Calculated properties

We ran r2SCAN on Sc<sub>2</sub>MgRu (space group P4/mmm) and found that its cell volume per atom is 20.2 Å³ per atom.
When UNa2Te2O10 (space group C2/m) is calculated with r2SCAN (remark: without LO-TO splitting), the top zone-centre optical mode is 838 cm-1.
When Mg<sub>4</sub>Hg<sub>3</sub>Pb (space group Im-3m) is calculated with r2SCAN, the cell volume per atom is 21.9 Å³ per atom.
When 1T-Sc2CCl2 (space group P-3m1) is calculated with rev-vdW-DF2, the cell volume per atom is 18.0 Å³ per atom.
When AlRhO<sub>3</sub> (space group P6<sub>3</sub>/mmc) is calculated with r2SCAN, the cell volume per atom is 9.9 Å³ per atom.
We ran HSE06 on BiSBr (space group Pnma) and found that its calculated direct band gap is 2.68 eV. In experiments on BiSBr (Pnma), the smallest direct gap is 2.03 eV (film, photothermal deflection spectroscopy).
We ran r²SCAN+D4 on P-gold monobromide and found that its smallest principal value of the conduction-band effective mass tensor is 0.61 m_0, its largest principal value of the conduction-band effective mass tensor is 0.71 m_0, its electron density-of-states effective mass is 0.68 m_0, its interband spacing to the next-higher band at the electron band edge is 1.25 eV, its minimum energy separation to the next conduction band for states near the CBM is 0.78 eV and its lowest hole effective mass in any crystal direction is 0.52 m_0.
When YCd<sub>2</sub>In (space group P4/mmm) is calculated with r2SCAN, the ρ is 7.47 g/cm^3, the decomposition energy (negative if stable) is 27 meV/atom, the atomization energy per atom is 2.56 eV per atom and the density of states at the Fermi level is 0.59 per eV per atom.
When MgCd<sub>2</sub>TeO<sub>6</sub> (space group R3) is calculated with DD-r²SCANH with spin-orbit coupling, the difference between the lowest direct and fundamental band gaps (E<sub>dir</sub> − E<sub>g</sub>) in DD-r2SCANH is 0.08 eV.
When Rh<sub>6</sub>PbGeAs<sub>3</sub> (space group P-6m2) is calculated with r2SCAN, the ρ is 10.80 g/cm^3, the atomization energy per atom is 4.82 eV per atom and the density of states at the Fermi level is 0.454 per eV per atom.
When Ta3NbC2S4 (space group P3m1) is calculated with optB86b-vdW, the ρ is 8.21 g/cm^3, the decomposition energy (negative if stable) is 1 meV/atom and the density of states at the Fermi level is 0.28 per eV per atom.
We ran r2SCAN on Sr<sub>2</sub>H<sub>2</sub>IBr (space group P4mm) and found that its high-frequency dielectric constant ε<sub>∞</sub> (r2SCAN) is 3.86.